At the rev-vdW-DF2 level, Mg(OH)Cl (P21/m) shows a density of 2.26 g/cm³.
At the r2SCAN+rVV10 level, orthorhombic TiCs2Te3 (Cmcm) shows a density of 4.63 g/cm³, an energy above competing phases of -26 meV/atom and a cohesive energy of 3.48 eV/atom.
According to GGA-PBE, cubic BeOs (Pm-3m) has a bulk modulus of 264 GPa.
According to r²SCAN, hexagonal Ga6EuSr2 (P6/mmm) has a formation energy of -0.61 eV per atom.
According to HSEsol, hexagonal AgSrAs (P-6m2) has a formation energy of -0.85 eV per atom.
According to GGA-PBE, cubic BaGeF6 (Fm-3m) has a formation energy of -3.05 eV per atom.
According to r2SCAN+rVV10, tetragonal PdKRbSe6 (P4_2/m) has a density of 4.61 g/cm³ and a cohesive energy of 3.10 eV/atom.
At the r²SCAN level, Rb2CdSnO4 (I-4) shows an electronic permittivity by r2SCAN of 3.31.
According to r²SCAN, tetragonal RuLiAs (P4/nmm) has a formation energy of -0.59 eV per atom.
According to r²SCAN, cubic FeMnAcSrO6 (F-43m) has a formation energy of -2.73 eV per atom.
According to r²SCAN, PdPtCu2 (Fm-3m) has a net magnetic moment of 0.00 μB per atom.
According to HSE06, orthorhombic PdBa2F6 (Cmce) has a calculated least direct gap of 4.12 eV.
At the HSE06 level, cubic ordered RbBa0.5Ca0.5Br3 (Fm-3m) shows a calculated band gap of 5.05 eV.
At the r²SCAN level, Cr2NbWO8 (C2) shows a formation energy of -2.50 eV per atom.
At the r2SCAN+D3 level, monoclinic Sb6O13 (C2) shows a volume of 14.5 Å³ per atom.
According to HSE06, KAlH2 (Cmcm) has a net magnetic moment of 0.00 μB per atom.
At the r²SCAN level, VMnP2 (Pmc21) (remark: the magnetic order is undecided) shows a largest atomic moment of 2.80 μB, a magnetisation of 0.40 T, a size of the spin polarisation at Fermi level of 24 % and a lead of parallel spins over the best other order of 0.7 meV per magnetic atom.
According to r²SCAN, hexagonal Pb2Rh3Ba (P6mm) has a density of 10.68 g/cm³, an energy above competing phases of 29 meV/atom, a cohesive energy of 4.31 eV/atom and a states at Fermi level of 0.44 per eV per atom.
According to r²SCAN, orthorhombic GaCuCe (Pnma) has a formation energy of -0.47 eV per atom.
At the r2SCAN+rVV10 level, tetragonal Bi2DyO4Cl (P4/mmm) shows a density of 8.59 g/cm³ and an energy above competing phases of -87 meV/atom.
According to HSE06, tetragonal Pd2Rb3H3 (I4/mmm) has a calculated least direct gap of 1.77 eV.
At the HSE06 level, monoclinic Cd2AsCl2 (P2_1/c) shows a calculated band gap of 1.91 eV.
At the r²SCAN level, TiW5C6 (R-3m) shows a bulk modulus of 378 GPa.
According to r²SCAN, rhombohedral Ti2CeTe6 (R-3) has a net magnetic moment of 0.00 μB per atom.
At the r2SCAN+D4 level, Ag2Se (P212121) shows a volume of 19.7 Å³ per atom. Measurements on it find a volume of 19.80 Å³/atom (diffraction).
At the HSE06 level, brownmillerite-type Al2Ca2O5 shows a net magnetic moment of 0.00 μB per atom.
According to r²SCAN, tetragonal Fe2Ra2OSe2F2 (I4/mmm) has a density of 7.10 g/cm³, an energy above competing phases of 56 meV/atom and a cohesive energy of 4.66 eV/atom.
According to r2SCAN+U, monoclinic MnFeO4H (Pm) has a volume of 8.7 Å³ per atom.
According to r²SCAN, orthorhombic SnMn2Se4 (Cmmm) has a largest altermagnetic splitting of 0.31 eV, a mean altermagnetic splitting of 0.064 eV and a lead of the best altermagnetic order over the best other of 1.3 meV per magnetic atom.
At the r2SCAN+rVV10 level, rhombohedral NaGeCl3 (R-3) (gap: G0W0, wavelength: 589, thickness: 500) shows a calculated Kane energy of the transition across the least direct gap of 1.44 eV.
At the r2SCAN+rVV10 level, cubic PbTl2F6 (Fm-3m) shows a bulk modulus of 25 GPa.
At the r²SCAN level, V2MoO8 (C2/m) shows a density of 3.94 g/cm³, an energy above competing phases of 72 meV/atom and a cohesive energy of 5.68 eV/atom.